TiSi (Cmmm, no. 65), +3% equibiaxial strain in (010); PBEsol; volume 14.3 Å³ per atom
zinc-blende Si0.5Ge0.5, +0.75% equibiaxial strain in (001); PET-MAD-S 1.6 (machine-learned potential); volume 21.6 Å³ per atom
InAl2P3 (Pmm2, no. 25), -3.6% equibiaxial strain in (010); MACE-MPA-0 (machine-learned potential); volume 21.6 Å³ per atom
Pr3InN (Pm-3m, no. 221); PBEsol; volume 22.8 Å³ per atom [observed: volume = 25.14 Å³/atom (diffraction)]
ordered Mg0.75Zn0.25O (R-3m, no. 166), -1% equibiaxial strain in (0001); PBE; volume 9.6 Å³ per atom
Ga2InP2As (Imm2, no. 44), uniaxial strain ε = -0.8% along [100]; PET-MAD-S 1.6 (machine-learned potential); volume 22.7 Å³ per atom
cubic perovskite AgMgF3 (Pm-3m); LDA; volume 11.3 Å³ per atom
GaSbSe3 (Pnma, no. 62); LDA; volume 25.9 Å³ per atom
Ga2Al2N3Sb (Pm, no. 6), -1.5% equibiaxial strain in (001); r²SCAN; volume 14.6 Å³ per atom
BaSrZr2O6 (Amm2, no. 38), -1% equibiaxial strain in (001); rigid-ion Morse (force field) (remark: doubtful); volume 14.4 Å³ per atom
ZrTi3NbN5 (I4mm, no. 107); PBEsol; volume 10.1 Å³ per atom
simple cubic Sn; PET-OMAD-S (machine-learned potential); volume 27.8 Å³ per atom [observed: Sn (I41/amd): volume = 27.05 Å³/atom (diffraction)]
CsLaAl2As2 (Pm, no. 6); PBE; volume 35.1 Å³ per atom
TiWGe (P-62m, no. 189), P = 6 GPa; PET-OMAD-S (machine-learned potential); volume 14.9 Å³ per atom
BaAl2SnO6 (R32, no. 155), P = 2.5 GPa; MACE-MPA-0 (machine-learned potential); volume 11.4 Å³ per atom
SnC3Si (R3m, no. 160); LDA; volume 11.5 Å³ per atom
W6CdPbSe6 (P-6, no. 174); PBE; volume 22.8 Å³ per atom
ScY2Al2N5 (R3m, no. 160); PBEsol; volume 14.1 Å³ per atom
FeCoAgPb (F-43m, no. 216), P = 3 GPa; CHGNet 0.3.0 (machine-learned potential); volume 16.4 Å³ per atom
β-Sn3N4 (P63/m); r²SCAN; volume 16.6 Å³ per atom
SrSnZr2O6 (P4/mmm); PBEsol; volume 14.1 Å³ per atom
stishovite (SiO2); PBEsol; volume 7.9 Å³ per atom [observed: volume = 7.76 Å³/atom (diffraction)]
Mn2Fe5 (R-3m, no. 166), uniaxial strain ε = +3% along [0001]; PBE (remark: doubtful); volume 10.6 Å³ per atom
sperrylite (PtAs2); PBEsol; volume 17.8 Å³ per atom [observed: volume = 17.70 Å³/atom (diffraction)]